| Crystal | Space group | System | experiment | Theory | Remark | Result |
|---|---|---|---|---|---|---|
| Ta2W3Co4 | P-3m1 | - | - | GGA-PBEsol | - | net magnetic moment μ 0.76 μB/atom |
| LiSbO2 | P4/nmm | - | - | LDA | - | average volume per atom 12.5 Å3/atom |
| Mn2IrCo2CuAl2 | I222 | - | - | r²SCAN | doubtful: it includes the strain energy of another functional's geometry | ΔH_f -0.46 eV atom⁻¹ |
| C4H15B11Br6Sn | P-1 | - | - | rVV10 | - | arithmetic mean of the Voigt and Reuss shear moduli 5.87 GPa; isotropic Young's modulus in the Voigt–Reuss–Hill (VRH) scheme 15.31 GPa; ν (Hill average) 0.304 |
| ordered In0.625Ga0.375Te0.5Se0.5 | P3m1 | (0001)-plane biaxial strain: -1.5% | - | HSE06+D3 | - | computed energy gap 0.90 eV |
| Ag2MgGeS4 | I-42m | - | - | B1WC | - | computed minimum vertical band gap 2.417 eV |
| trimagnesium dinitride (Mg3N2) | P6_3/mmc | - | - | GGA-PBEsol | - | bulk modulus 113 GPa |
| h-BN | P63/mmc | +1% uniaxial strain along [1-100] | unstrained BN (P63/mmc): volume = 9.04 Å³/atom (diffraction) | rev-vdW-DF2 | - | average volume per atom 9.0 Å3/atom |
| BaMg2LaFe | P4/mmm | (001)-plane biaxial strain: +1% | - | HSE | - | computed energy gap 0.00 eV |
| Al3Se2 | R-3m | - | - | BEEF-vdW | - | average volume per atom 20.5 Å3/atom |
| Mg2MnCdSeTe3 | Pm | - | - | PBEsol+DMFT | not the ground state | computed energy gap 1.74 eV |
| ZrRuFeSn | F-43m | - | - | SevenNet-0 (machine-learned potential) | - | arithmetic mean of the Voigt and Reuss shear moduli 16.34 GPa; isotropic Young's modulus in the Voigt–Reuss–Hill (VRH) scheme 47.35 GPa; second-order elastic constant C11 159.3 GPa; second-order elastic constant C12 151.3 GPa; second-order elastic constant C44 37.47 GPa; ν (Hill average) 0.449 |
| Zr2InN | P6_3/mmc | (0001)-plane biaxial strain: +0.8% | - | r²SCAN | - | average volume per atom 17.6 Å3/atom |
| BePb4S3Se2 | I4/mmm | - | - | GGA-PBEsol | - | average volume per atom 25.3 Å3/atom |
| ordered Hf2CTe0.5Se0.5 | P-6m2 | - | - | LDA (VWN) | - | computed energy gap 0.00 eV |
| cesium tetrabromomanganate (Cs2MnBr4) | I4/mmm | - | - | r²SCAN | not the ground state | bulk modulus 18 GPa |
| RbCu4Bi3 | P4/mmm | - | - | r²SCAN | - | crystallographic density D_x 8.510 g/cm^3; average nearest-neighbor distance 2.815 Å; lattice parameter along the a axis 3.742 Å; unit-cell parameter c 13.47 Å; mean distance between the copper site and the 9 closest atoms 2.811 Å |
| IrPtNi2Al4 | I4mm | +3% [110] uniaxial strain, lateral dimensions fixed | - | HSE | - | DOS near E_F (about ±0.2 eV) 0.290 states/eV per atom |
| beta-Mn-type Mo3Al2C | - | under uniaxial strain of +0.8% in the [111] direction | unstrained Mo3Al2C (β-Mn type, cubic, P4332): a = 6.865 Å (nominal composition) | r²SCAN | - | lattice parameter along the a axis 6.865 Å; crystallographic density D_x 7.263 g/cm^3; average nearest-neighbor distance 2.285 Å; shortest bond length from Al to its first coordination sphere 2.551 Å; average transverse strain -0.216 % |
| C3Se2 | Cmce | - | - | r²SCAN | - | m_h* (harmonic average over directions) 0.619 mₑ |
| NaZrPO5 | C2/c | (001)-plane biaxial strain: +1.2% | - | GGA-PBEsol | doubtful | m_h* (harmonic average over directions) 0.862 mₑ |
| carbon dioxide (CO2) | P4_2/mnm | at 6 GPa | - | optB88-vdW | - | electron band mass 0.90 mₑ |
| ordered Na3OCl0.5Br0.5 | Cmmm | - | - | GGA-PBEsol | - | arithmetic mean of the Voigt and Reuss shear moduli 23.15 GPa; isotropic Young's modulus in the Voigt–Reuss–Hill (VRH) scheme 56.78 GPa; ν (Hill average) 0.227; aggregate compressional wave velocity V_P 5.044 km s⁻¹; v_t (polycrystal) 2.999 km s⁻¹ |
| ordered Nb0.75Ta0.25O2 | Pmmm | - | - | GGA-PBEsol | - | ΔH_f -2.66 eV atom⁻¹ |
| PdCu2Cd2 | R-3m | - | - | GGA-PBEsol | - | average volume per atom 15.2 Å3/atom |
| trigonal elemental selenium | P3_121 | under uniaxial strain of +4.5% in the [11-20] direction | unstrained Se (chain-structured selenium, P3121): highest zone-centre phonon = 236 cm⁻¹ (powder, Raman spectroscopy) | LDA | doubtful: it relaxed to a cell whose proportions differ from the given one's by over 8%; without LO-TO splitting | highest phonon wavenumber at q = 0 (without LO–TO splitting) 204 cm-1 |
| SiGeO4 | I-4 | +5.4% shear strain between [100] and [001] | - | HSE | - | computed energy gap 6.75 eV |
| CuHg2GaSe4 | Cm | - | - | PET-OMAD-S (machine-learned potential) | - | average volume per atom 24.9 Å3/atom |
| CaNiF6 | R-3 | +2.4% biaxial strain in the (11-20) plane | - | HSE | - | average volume per atom 14.2 Å3/atom |
| Li2NbVS4 | P-6m2 | - | - | LDA | - | ΔH_f -1.45 eV atom⁻¹ |
| ordered SrSn0.75Si0.25 | Pmm2 | - | - | HSE | - | DOS near E_F (about ±0.2 eV) 0.283 states/eV per atom |
| W2Mo2S2Te5Se | Cm | +3% biaxial strain in the (001) plane, other dimensions held | - | HSE06+D3 | - | computed energy gap 0.96 eV |